Computed values

According to EAM (force field), intermetallic CoPt2Fe (space group I-4m2, No. 119) has a mean atomic volume of 13 Å^3/atom.
At the MACE-MPA-0 (machine-learned potential) level, Si2N2O (space group Cmc21) shows a mean atomic volume of 12 Å^3/atom. Measurements on it find a volume of 11.81 Å³/atom (diffraction).
At the GGA-PBEsol level, TiSiC2 (space group P3m1, No. 156) shows a mean atomic volume of 11 Å^3/atom.
At the GGA-PBE level, Al2CaS4 (space group Fd-3m) shows a mean atomic volume of 21 Å^3/atom.
At the GGA-PBE level, CoAuC2Se2 (space group Pc) shows a mean atomic volume of 14 Å^3/atom.
According to PET-OMat-S (machine-learned potential), Sn4Si (space group R-3m) has a mean atomic volume of 33 Å^3/atom.
According to GGA-PBE, orthorhombic CrAs has a mean atomic volume of 16 Å^3/atom. In experiments on CrAs (Pnma), the volume is 15.57 Å³/atom (diffraction).
At the r2SCAN+D3(BJ) level, alpha-BeCl2 (space group Ibam) shows a mean atomic volume of 22 Å^3/atom. Experiment gives it a volume of 22.58 Å³/atom (diffraction).
According to PET-OMat-S (machine-learned potential), lonsdaleite-type Sn has a mean atomic volume of 37 Å^3/atom. Measurements on Sn (I41/amd) find a volume of 27.05 Å³/atom (diffraction).
According to RPBE, Ga5AlN6 (space group Cm) (+4.5% biaxial strain in the (100) plane) has a mean atomic volume of 13 Å^3/atom.
At the GGA-PBE level, the lead niobium zirconium oxide Pb2NbZrO6 (space group P4/mmm, No. 123) ((001) plane strained biaxially by -4.5%) shows a mean atomic volume of 13 Å^3/atom.
At the LDA level, VSiO4 (space group I4_1md, No. 109) shows a mean atomic volume of 9 Å^3/atom.